{"compound": "Ga2InTe3", "system": "neutral Ga(Te) center (site 6 of 6) in a sheet, 36-atom cell, from the pure elements", "method": "r2SCAN meta-GGA", "E_f [eV]": 3.08}
{"compound": "C3HfNb2", "space_group": "P-3m1, trigonal", "system": "Mo(Nb) center, 1 in 8", "method": "vdW-DF3-opt1", "remark": "doubtful: it includes the strain energy of another functional's geometry", "substitutional energy [eV]": 1.39}
{"compound": "Al2MoO6", "space_group": "P4_2/mnm, tetragonal", "system": "(100) surface plane, 6.7 Å film", "method": "DFT (PBEsol)", "conduction band minimum below the vacuum level [eV]": 6.47}
{"compound": "Si2S3Se", "space_group": "Cm", "system": "O substituting for S (site 1 of 3), 16.7% O", "method": "HSE06+D3", "computed maximum gap around the Fermi energy [eV]": 4.021, "computed ε(lowest unoccupied) − ε(highest occupied) [eV]": 4.021}
{"compound": "LaCr4Cu3O12", "space_group": "Im-3", "method": "r2SCAN+rVV10", "remark": "doubtful", "density of states N(E) averaged over approximately EF ± 0.4 eV [states/eV per atom]": 0.330, "spin polarization ratio near the Fermi energy [%]": 65.34, "maximum spin magnetic moment on a single atom [Bohr magnetons]": 2.017, "observed": "ordered moment 1.6 μB (for Cr, 5 K, neutron powder diffraction)"}
{"compound": "C6Cr23", "space_group": "Fm-3m, cubic", "system": "Mn(Cr) center (3-fold site), 1 in 23", "method": "optB88-vdW", "remark": "doubtful: it includes the strain energy of another functional's geometry", "substitutional energy [eV]": -0.09}
{"compound": "Cd3S2Te3Zn2", "space_group": "R3m, rhombohedral", "system": "(11-20) surface plane, 6.4 Å film", "method": "DFT (PBEsol)", "ionisation energy [eV]": 5.48}
{"compound": "Cr2N5Zr3", "space_group": "C2/m, monoclinic", "system": "(100) surface plane, 4.4 Å film", "method": "r2SCAN meta-GGA", "remark": "doubtful: the cell isn't fully relaxed", "density of states N(E) averaged over approximately EF ± 0.2 eV [states/eV per atom]": 0.380, "spin polarization ratio near the Fermi energy [%]": -1.23, "maximum spin magnetic moment on a single atom [Bohr magnetons]": 2.679}
{"compound": "IrV3Zr2", "space_group": "R-3m, rhombohedral", "method": "HSE06 hybrid DFT", "remark": "doubtful: the average over energy may be far from the value at the Fermi level itself, and can even change the other way", "density of states N(E) averaged over approximately EF ± 0.4 eV [states/eV per atom]": 0.445}
{"compound": "CrMo4Nb", "space_group": "P4/mmm, tetragonal", "method": "HSE06 hybrid DFT", "density of states N(E) averaged over approximately EF ± 0.2 eV [states/eV per atom]": 0.501}
{"compound": "AgCu8Pt3", "space_group": "C2/m, monoclinic", "system": "(001) surface plane, 19.2 Å film", "method": "EAM (force field)", "remark": "doubtful: the cells may differ in a second way, such as a distortion that only some of them made, so their differences needn't come from the stated change", "surface formation energy [J/m^2]": 1.89}
{"compound": "BaSrPdAg", "space_group": "F-43m", "method": "r2SCAN meta-GGA", "enthalpy of formation [eV per atom]": -0.37}
{"compound": "CdInPSe", "space_group": "R3m, rhombohedral", "method": "DFT-LDA", "remark": "doubtful: the gap is so narrow that the bands may be inverted", "harmonic average of the effective mass of holes over crystal directions [m₀]": 0.071}
{"compound": "AgAuMg2", "space_group": "Fm-3m, cubic", "system": "(110) surface plane, 6.9 Å film", "method": "DFT (PBEsol)", "remark": "doubtful", "density of states N(E) averaged over approximately EF ± 0.2 eV [states/eV per atom]": 0.398}
{"compound": "CCs", "space_group": "Pnma, orthorhombic", "system": "(010) surface plane, 9.8 Å film", "method": "DFT (PBEsol)", "remark": "doubtful: the cells may differ in a second way, such as a distortion that only some of them made, so their differences needn't come from the stated change", "surface formation energy [J/m^2]": 0.20}
{"compound": "LiH2N", "system": "sheet", "method": "MS2", "ionisation energy [eV]": 4.58}